Simulation summary

Ru2Pt2GeSi3 in Pm; PET-OMat-S (machine-learned potential) (remark: without LO-TO splitting); top optical phonon: 421 cm-1
Mg2Co3Ni3C2 in P-4m2; PET-OMat-S (machine-learned potential) (remark: without LO-TO splitting); top optical phonon: 680 cm-1
CSi3 in P-4m2, pressure: 9 GPa; DFT (PBE) (remark: without LO-TO splitting); top optical phonon: 666 cm-1
TaMoS2Se2 in P-6m2, -1.2% biaxial strain in the (0001) plane; PBE+D3(BJ) (remark: without LO-TO splitting); top optical phonon: 393 cm-1
Al4Te2SeS in P3m1; PBE+D3(BJ) (remark: without LO-TO splitting); top optical phonon: 455 cm-1
Ta2Nb5VN8 in P3m1; PET-MAD-S 1.6 (machine-learned potential) (remark: without LO-TO splitting); top optical phonon: 678 cm-1
NaCl-type zirconium monophosphide, pressure: 2.5 GPa; DFT (r2SCAN) (remark: without LO-TO splitting); top optical phonon: 324 cm-1
rutile GeO2 in P42/mnm, +2.25% shear strain between [110] and [001]; rigid-ion Morse (force field) (remark: without LO-TO splitting); top optical phonon: 976 cm-1; vs lab value: unstrained GeO2 (rutile-type, P42/mnm): highest zone-centre phonon 873 cm⁻¹ (300 K, micro-Raman spectroscopy)
ScGa2AlN4 in Pm; DFT (PBE) (remark: without LO-TO splitting); top optical phonon: 713 cm-1
ScLuY2O6 in I-42m; SevenNet-l3i5+D3(BJ) (machine-learned potential) (remark: without LO-TO splitting); top optical phonon: 859 cm-1
hcp ruthenium metal in P63/mmc, +3% (10-10) biaxial strain, out-of-plane dimension fixed; EAM (force field) (remark: without LO-TO splitting); top optical phonon: 348 cm-1
InGa3TeSe3 in P3m1, +3.6% shear strain between [1-100] and [11-20]; MACE-MPA-0+D3(BJ) (machine-learned potential) (remark: without LO-TO splitting); top optical phonon: 271 cm-1